Computed values

Crystal  Symmetry  Method  Calculated bandgap energy [eV]  expt.
Ga4La3ClF  R3m  r2SCAN+rVV10  0.00  -
Al5C3N  P63/mmc  HSE06 with spin-orbit coupling  2.31  Al5C3N (alloy, P63/mmc): band gap = 2.2 eV
Mg3W4Se4S4Cl6  P-3  G0W0 with spin-orbit coupling  1.73  -
GdLiH2O  Pnma  HSE06  4.28  -
yttrium aluminum silicide (Y2AlSi)  Amm2  r²SCAN  0.00  -
scandium titanium nitride (ScTiN2)  R-3m  r²SCAN  0.00  -
Ag2GeTe2S  Cmc21  HSE06  0.68  -
zinc beryllium telluride (ZnBe4Te5)  Cmc21  r²SCAN  2.38  -
Lu4Sc2Hf4C8Bi  P2/m  r²SCAN  0.00  -
Na3SbO  P-1  HSE06  1.09  -
Hf3Si2N6  R-3m  r²SCAN  0.00  -
Na6MgS4O16  P1  r2SCAN+rVV10  6.05  -
rock-salt CdS  -  HSE06  1.24  CdS (wurtzite, P63mc): band gap = 2.45 eV (direct)
SiTeS  P-1  G0W0 with spin-orbit coupling  3.17  -
anatase TiO2  I41/amd  HSE06  3.63  band gap = 3.2 eV (anatase)
sodium actinium cadmium oxide (NaAc3CdO6)  R-3c  r²SCAN  3.42  -